beta-TiCl3 by r²SCAN+U → computed bandgap energy 1.64 eV
Rb3CoS3 in P63/m, #176 by DFT (r2SCAN) → computed bandgap energy 1.24 eV
K2PtCl6-type Tl2ZrCl6 by hybrid DFT (HSE06) → computed bandgap energy 4.52 eV
LuBi2O4F in I-4m2, #119 by hybrid DFT (HSE06) → computed bandgap energy 2.70 eV
MgMn5Te8 in P-3m1, #164 by hybrid DFT (HSE06) → computed bandgap energy 0.30 eV
Rb2AlF5 in P4/mmm, #123 by hybrid DFT (HSE06) → computed bandgap energy 8.18 eV
Hf2TiO6 in Pca21 by hybrid DFT (HSE06) → computed bandgap energy 4.44 eV
TlF in P63/mmc, #194 by hybrid DFT (HSE06) → computed bandgap energy 3.77 eV
ScPdSi in P-62m, #189 by DFT (r2SCAN) → computed bandgap energy 0.00 eV [observed: ScPdSi (Pnma): band gap = 0 eV (a metal, no gap)]
BaMnO2 in I-42d, #122 by r²SCAN+U → computed bandgap energy 2.26 eV
Y2BiO4Cl in P4/mmm, #123 by HSE06+D3 → computed bandgap energy 1.91 eV
In4As2Se3 in P3m1, #156 by r²SCAN+rVV10 → computed bandgap energy 0.10 eV
Ba4TlN2 in R-3m, #166 by rev-vdW-DF2 → computed bandgap energy 0.00 eV
Rb2PH2 in Cm, #8 by DFT (r2SCAN) → computed bandgap energy 1.77 eV
KP2O5F in P1, #1 by hybrid DFT (HSE06) → computed bandgap energy 6.99 eV
RbLi3GeO4 in P-1, #2 by hybrid DFT (HSE06) → computed bandgap energy 5.53 eV
Ti2H3 in P-4m2, #115 by DFT (PBE) → computed bandgap energy 0.00 eV
Ni3Sb2S2 in R-3m by hybrid DFT (HSE06) → computed bandgap energy 0.00 eV
(H3O)Na3(SO4)2·H2O in P1, #1, treated as non-magnetic by DFT (r2SCAN) → computed bandgap energy 5.77 eV
BaMg7Cd2 in P6/mmm, #191 by DFT (r2SCAN) → computed bandgap energy 0.00 eV
NaSr2Cd2Bi4 in C2/m, #12 by DFT (LDA) → computed bandgap energy 0.00 eV
Y2TeI4 in P21/m, #11 by r²SCAN+D4 → computed bandgap energy 1.64 eV
HgAu2Se2 in C2/c by r²SCAN+rVV10 → computed bandgap energy 1.27 eV
BaPb3O3Cl2 in P1 by hybrid DFT (HSE06) → computed bandgap energy 3.51 eV